Simulation summary

| formula | space group | theory | theoretical band gap [eV] | expt. |
|---|---|---|---|---|
| CsLi2Br3 | Pbcn | r2SCAN+rVV10 | 5.20 | - |
| UMgK2Te4 | P2/m | HSE | 1.63 | - |
| TlScS2 | P63/mmc | GW (G0W0@r2SCAN) | 1.82 | band gap 1.51 eV (optical) |
| V2CoS4 | C2/m | HSE | 0.98 | - |